First-principles data

According to HSEsol, a neutral Bi-on-Fe antisite in rhombohedral BiFeO3 [R3c] (30-atom cell) has a calculated largest energy gap near the Fermi level of 2.270 eV, a calculated energy of the lowest unoccupied state relative to the highest occupied state of 2.270 eV, a total spin magnetic moment of the cell of 1 μB and a largest atomic spin magnetic moment of 3.912 μB.
According to PBEsol+D3(BJ), a neutral Te monovacancy in Hg$_{2}$SeTe [#160] (supercell size: 28 atoms, reference: pure elements) (remark: doubtful: it includes the strain energy of another functional's geometry) has a ΔE$_{f}$ of 1.8 eV.
According to MACE-MPA-0+D3(BJ) (machine-learned potential), Sr$_{4}$Hf$_{2}$ZrTiO$_{12}$ [#83] (remark: doubtful: the cell and its end members may not have kept one structure) has a mixing enthalpy with respect to P4/mbm Sr$_{2}$HfZrO$_{6}$ and P4/mbm Sr$_{2}$HfTiO$_{6}$ of 7.431 meV/atom.
Experimentally, SnSe (orthorhombic (GeS-type, Pnma)) has an electron affinity of 4.03 eV ((100) face, photoemission plus optical absorption). At the r2SCAN meta-GGA level, a 2D slab of alpha-SnSe [#62] (1-layer) shows a conduction band minimum below the vacuum level of 3.3 eV.
At the rVV10 level, cubic GeTe (1 0 0) [#225] (12.0 Å thin film) (remark: doubtful: it includes the strain energy of another functional's geometry) shows a surface formation energy of 0.3 J/m2.
According to RPBE, a neutral In monovacancy (next to 3 As and 1 Sb) in In$_{2}$GaAs$_{2}$Sb [#156] (supercell size: 24 atoms, reference: pure elements) has a ΔE$_{f}$ of 2.7 eV.
At the DFT (PBE) level, GaAl$_{3}$B$_{2}$AsP$_{5}$ [#8] shows an average distance between each P atom and its closest neighbour of 2.084 angstrom and an average distance between each As atom and its closest neighbour of 2.175 angstrom.
According to PBEsol+D3(BJ), a neutral Ga vacancy (site 5 of 5) in InGa5N6 [Cm] (36-atom cell) has a total spin magnetic moment of the cell of 3 μB and a largest atomic spin magnetic moment of 0.231 μB.